In experiments on TaVO5 (Pnma) at ambient pressure, the volume is 16.19 Å³/atom (diffraction). According to PBEsol, TaVO5 [I4mm] (at 6 GPa) has an average volume per atom of 16.3 Å3/atom.
In the lab, Fe0.5Ni0.5 (alloy, Fm-3m) at ambient pressure shows a saturation moment per atom of 1.69 μB (experimental value quoted from Swartzendruber et al.). According to r2SCAN, L10 FeNi (P = 1.5 GPa) has a net magnetization of 1.76 μB/atom.
At the rigid-ion Morse (force field) level, orthorhombic Ge1 O8 Sn3 [Cmmm] (+2% strain along [010], no Poisson relaxation) shows an energy difference ΔE with respect to the unstrained lattice of 6.058 meV per atom and a uniaxial tensile stress (negative in compression) of 8.334 GPa.
At the r2SCAN level, rhombohedral N5 Nb3 Zr2 [R-3m] shows an a of 3.177 Å, a lattice parameter c of 38.57 Å, a calculated density of 7.852 g cm⁻³, a ⟨dNN⟩ of 2.230 Å, a shortest center-to-vertex distance in the N coordination polyhedron of 2.207 Å and a longest N–neighbour distance in the first coordination sphere of 2.276 Å.
According to r2SCAN, rutile-type IrO2 (+2% strain along [001], no Poisson relaxation) has a lowest optical phonon frequency at Γ (imaginary shown as negative) of 174.9 cm⁻¹.
According to PBEsol, tetragonal Al2 Ga1 N4 Y1 [P-42m] (in the ScGaAl2N4 lattice) has an incompressibility of 213 GPa.
At the PBE level, trigonal As2 Ti1 Zr1 [P3m1] (23% unlike-species pairs, P3m1 ordering) (remark: doubtful: it includes the strain energy of another functional's geometry) shows a formation energy per atom of -1.03 eV/atom.
According to MACE-MPA-0 (machine-learned potential), orthorhombic Hg1 Na2 O4 Si1 [C2221] has an isotropic shear modulus μ (Hill approximation) of 19.88 GPa, a Hill Young's modulus EH of 53.95 GPa, a Poisson's ratio (Hill) of 0.357, a longitudinal acoustic velocity (polycrystalline average) of 4.380 km/s, a polycrystalline transverse sound velocity of 2.067 km/s and a θD from elastic constants of 280.1 K.
According to PBEsol, monoclinic Al1 B4 Cd1 Ir4 [C2/m] has an average Cd-site bond length (8 nearest neighbors) of 2.764 Å.
According to PET-OMat-S (machine-learned potential), orthorhombic Al1 Ga2 In1 Sb4 [Pmm2] (P = 6 GPa) has a lowest optical phonon frequency at Γ (imaginary shown as negative) of 25.85 cm⁻¹.
Experiment gives WO2 (monoclinic, P21/c) a density of 10.8 g/cm³ (298 K). According to PBE, rutile WO2 [P42/mnm] has a calculated density of 10.57 g cm⁻³, a ⟨dNN⟩ of 1.984 Å, an a of 5.004 Å, a lattice parameter c of 2.708 Å and an average W-site bond length (6 nearest neighbors) of 2.036 Å.
At the PBE level, rhombohedral B5 Mn6 Ti2 [R-3m] shows a net magnetization of 0.00 μB/atom.